Calculated properties

Compound & Symmetry & Case & Method & Remark & Result & measured \\
\hline
Mn2MoN & R3m & - & HSE06 hybrid DFT & doubtful: it includes the strain energy of another functional's geometry & energy relative to the P-6m2 structure -101.2 meV/atom & - \\
CI$_{3}$F$_{3}$Si & No. 12 & at 3 GPa & HSE06+D3 & doubtful & mean electron effective mass 0.88 m_e & - \\
C$_{4}$H$_{6}$N$_{4}$O$_{3}$S$_{2}$ & No. 2 & at 2 GPa & r²SCAN+D3(BJ) & doubtful: the cell isn't fully relaxed & volume 9.5 Å³/atom & C4H6N4O3S2 (P-1) at ambient pressure: volume 10.81 Å³/atom (100 K, diffraction) \\
BaFeN3 & Pmc21 & - & r2SCAN meta-GGA & - & density of states within about 0.2 eV of the Fermi level 0.228 states/eV per atom & - \\
Y$_{4}$Sb$_{3}$S & No. 25 & - & r2SCAN meta-GGA & - & density of states within about 0.2 eV of the Fermi level 0.338 states/eV per atom & - \\
AgAl$_{2}$S$_{4}$ (silver aluminum sulfide) & No. 111 & +1.5% biaxial strain in the (001) plane & r²SCAN+D3(BJ)-ATM & - & volume 22.0 Å³/atom & - \\
LaSO & No. 64 & +3.6% shear strain between [100] and [001] & DFT (PBEsol) & - & energy relative to the unstrained cell 2.531 meV/atom; shear stress 1.189 GPa & - \\
Ba$_{2}$SbSnAs & No. 11 & - & HSE06 hybrid DFT & - & calculated band gap 0.25 eV & - \\
CH$_{3}$Cl$_{3}$Sn & No. 62 & - & r²SCAN+D3(BJ) & doubtful & hole mass (harmonic mean over directions) 1.428 m_e & - \\
KTaI$_{6}$ (potassium tantalum iodide) & No. 12 & - & r²SCAN+rVV10 & doubtful: it includes the strain energy of another functional's geometry & formation energy -1.06 eV/atom & - \\
TiFe$_{3}$Cd$_{2}$ intermetallic & No. 123 & - & r2SCAN meta-GGA & doubtful & density of states within about 0.2 eV of the Fermi level 0.749 states/eV per atom; spin polarisation near the Fermi level -46.97 %; largest spin moment on one atom 3.064 μB & - \\
HfCo$_{2}$Sn intermetallic & No. 221 & - & DFT (PBEsol) & - & density 11.60 g/cm³; lattice constant a 6.194 Å & HfCo2Sn (AlCu2Mn type, Fm-3m): density 11.56 g/cm³ (X-ray density) \\
C$_{10}$H$_{12}$N$_{2}$ & No. 14 & at 1.5 GPa & PBEsol+D3(BJ) & - & mean electron effective mass 1.30 m_e & - \\
Ag$_{2}$HgSiO$_{4}$ & No. 82 & - & MACE-MPA-0 (machine-learned potential) & - & lowest optical phonon at the zone centre (negative if imaginary) 12.48 cm⁻¹ & - \\
ordered Ta$_{0.5}$Nb$_{0.5}$RuIr$_{2}$ & No. 25 & - & MACE-MPA-0 (machine-learned potential) & - & volume 15.1 Å³/atom & - \\
Rb$_{4}$HfSe$_{4}$ (rubidium hafnium selenide) & No. 121 & +0.75% biaxial strain in the (001) plane & DFT (PBEsol) & - & energy relative to the unstrained cell 0.174 meV/atom; mean in-plane stress, positive in tension 0.189 GPa & - \\